Simulation summary

Q: What does AM05 give for 2H-SnS2 (P-3m1) (remark: it relaxed far from the starting structure)?
A: The calculated smallest direct band-gap energy Eg,dir is 1.84 eV.
Experimentally, it has a smallest direct gap of 2.88 eV (optical measurement).

Task: estimate the DFT-HSE06 result for Bi2CdS4 (C2/m).
Answer: enthalpy of formation -0.46 eV atom⁻¹